crystal & symmetry & case & functional & remark & result & experiment \\
\hline
K3BSb2 & C2/c & - & DFT (PBEsol) & - & electron effective mass 0.73 m_e & - \\
Ni3P & I-4 & - & AM05 & - & density of states within about 0.4 eV of the Fermi level 0.650 states/eV per atom & - \\
Mn$_{2}$IrO$_{4}$ & P2/m, monoclinic & - & optB88-vdW & - & largest spin moment on one atom 4.355 μB & - \\
TaTi$_{2}$Se$_{6}$ & C2/m, monoclinic & biaxial ε$_{∥}$ = -3.6%, (001) plane & r2SCAN+D3(BJ) & - & density of states within about 0.2 eV of the Fermi level 0.408 states/eV per atom; energy relative to the unstrained cell 14.04 meV/atom; mean in-plane stress, positive in tension -2.592 GPa & - \\
Hg$_{2}$Pt$_{2}$Ga & C2/c, monoclinic & - & DFT (r2SCAN) & - & volume 19.2 Å³/atom & - \\
CN6O & Pnma & +0.75% biaxial strain in the (001) plane & r2SCAN+D3(BJ) & doubtful: the pseudopotential, basis or grid may have caused an error & energy relative to the unstrained cell -0.267 meV/atom; mean in-plane stress, positive in tension 0.217 GPa & - \\
LuHfIn & P4/nmm, tetragonal & - & DFT (PBEsol) & - & density of states within about 0.2 eV of the Fermi level 0.836 states/eV per atom & - \\
BaSr$_{2}$AlO$_{4}$F & I4/mcm, tetragonal & - & hybrid DFT (HSE06) & - & theoretical band gap 6.12 eV & - \\
CaAu$_{4}$As$_{2}$ & R-3m, rhombohedral & with the lattice vectors of CaAu$_{4}$Sb$_{2}$ & hybrid DFT (HSE06) & - & theoretical band gap 0.00 eV & - \\
Cr$_{2}$PdTe$_{6}$ & P-31m, trigonal & - & PBEsol+SOC & - & magnetic moment 0.57 μB/atom & - \\
Ir4CuAl3 & Pmmm & - & DFT (r2SCAN) & - & density 14.31 g/cm³; mean distance to the nearest neighbour 2.561 Å; lattice constant a 2.984 Å; lattice constant b 4.213 Å; lattice constant c 8.435 Å; mean distance from the Ir site to its 12 nearest neighbours 2.712 Å & - \\
NiZn$_{7}$ & Fm-3m, cubic & - & r2SCAN-L & - & density of states within about 0.2 eV of the Fermi level 0.254 states/eV per atom & - \\
YSn$_{3}$ & Pm-3m, cubic & with the lattice vectors of USn$_{3}$ & MACE-MPA-0 (machine-learned potential) & - & longitudinal speed of sound in a polycrystal 3.801 km/s; transverse speed of sound in a polycrystal 1.623 km/s; elastic Debye temperature 186.3 K & unstrained YSn3 (Pm-3m): Debye temperature = 210 K (calorimetric) \\
La$_{5}$N$_{4}$As & Immm, orthorhombic & - & DFT (PBEsol) & - & volume 20.2 Å³/atom & - \\
Sb & C2/m, monoclinic & - & r2SCAN+D3(BJ) & - & mean distance from the Sb site to its 3 nearest neighbours 2.911 Å & - \\
WFe$_{2}$Pt & I-4m2, tetragonal & - & DFT (LDA) & - & formation energy -0.15 eV/atom & - \\
MoIr$_{3}$ & Cmcm, orthorhombic & - & SevenNet-l3i5 (machine-learned potential) & - & volume 14.7 Å³/atom & MoIr3 (P63/mmc): volume = 14.29 Å³/atom (diffraction) \\
MgGeO$_{3}$ & P4mm, tetragonal & - & rev-vdW-DF2 & doubtful & hole mass (harmonic mean over directions) 1.255 m_e & - \\
CoNiCu$_{2}$ & P-6m2, hexagonal & - & DFT (PBEsol) & - & density of states within about 0.2 eV of the Fermi level 0.948 states/eV per atom; spin polarisation near the Fermi level -49.51 %; largest spin moment on one atom 1.632 μB & - \\
ScTaAu8 & P4/m & - & DFT (r2SCAN) & - & lattice constant a 6.550 Å; lattice constant c 4.070 Å; density 17.13 g/cm³; mean distance to the nearest neighbour 2.850 Å & - \\
Ni8N & Fm-3m & spins ferromagnetic & hybrid DFT (HSE06) & - & magnetic moment 0.58 μB/atom & - \\
MnCo$_{2}$In$_{3}$ & P4/mmm, tetragonal & - & HSEsol & - & magnetic moment 1.18 μB/atom & - \\
Al$_{3}$GaP$_{4}$S$_{12}$Se$_{4}$ & P1, triclinic & biaxial ε$_{∥}$ = +0.5%, (001) plane & hybrid DFT (HSE06) & - & theoretical smallest direct gap 3.280 eV & - \\
Cu2ZnSnS4 & I-4 & +0.8% biaxial strain in the (110) plane & hybrid DFT (HSE06) & - & lattice constant c 10.96 Å; density 4.478 g/cm³; mean distance to the nearest neighbour 2.351 Å; shortest distance from Sn to its first shell of neighbours 2.418 Å; longest distance from Sn to its first shell of neighbours 2.423 Å & unstrained Cu2ZnSnS4 (I-4): density = 4.404 g/cm³ (single crystal); unstrained Cu2ZnSnS4 (kesterite, I-4): a = 5.427, c = 10.854 Å \\